According to DFT-LDA, ordered SnTe₀.₂₅S₁.₇₅ (No. 156) ((0001) in-plane biaxial strain of -1.5%) has a mean atomic volume of 22.6 Å3/atom. According to DFT-LDA, MgCoZn4O6 (P3) has a net spin moment of 0.25 Bohr magnetons per atom. At the GGA-PBEsol level, MnPbBa₂O₆ (No. 164) (parallel (FM) spin order) shows a mean atomic volume of 15.8 Å3/atom. At the HSE level, chalcopyrite silver thioaluminate ((100) in-plane biaxial strain of -2%) shows a calculated band gap E_g of 3.18 eV. Experiment gives unstrained AgAlS2 (I-42d) a band gap of 3.13 eV (single crystal, room-temperature gap). At the PET-OMat-S (machine-learned potential) level, Ni₅PtCoMn₃ (No. 6) shows a ΔE_f of -0.05 eV/atom. According to MACE-MPA-0 (machine-learned potential), SnMn₂YSi (No. 107) (remark: not the ground state) has an elastic stiffness coefficient c44 of 68.40 GPa, a polycrystalline Poisson's ratio ν (Hill average) of 0.250, a longitudinal wave speed c_L in a polycrystal of 4.800 km/s, a S-wave velocity of the polycrystalline material of 2.773 km/s and a Debye temperature (elastic) of 348.3 K. According to AM05, Al₄NiCo₅Ti₂ (No. 139) has a density of states within about 0.4 eV of the Fermi energy of 0.689 states/eV per atom. At the GGA-PBEsol level, ordered Hf₀.₇₅Zr₀.₂₅O₂ (No. 121) (remark: doubtful) shows a m_h* (harmonic average over directions) of 1.357 m₀. At the TASK level, tristrontium diarsenide (Sr₃As₂) (No. 164) shows a conduction-band effective mass of 0.43 m₀. At the PET-OMat-S+D3(BJ) (machine-learned potential) level, C₃H₆N₈ (No. 2) (under an applied pressure of 4 GPa) shows a mean atomic volume of 7.5 Å3/atom. Measurements on C3H6N8 (P-1) at ambient pressure find a volume of 8.57 Å³/atom (150 K, diffraction). At the r²SCAN+D3(BJ) level, C₂H₄P₄ (No. 9) shows a mean atomic volume of 16.4 Å3/atom. At the SevenNet-l3i5 (machine-learned potential) level, MoNbSi₃C₅ (No. 160) shows an elastic stiffness coefficient c44 of 36.94 GPa, a polycrystalline Poisson's ratio ν (Hill average) of 0.347, a longitudinal wave speed c_L in a polycrystal of 7.826 km/s, a S-wave velocity of the polycrystalline material of 3.788 km/s and a Debye temperature (elastic) of 558.8 K.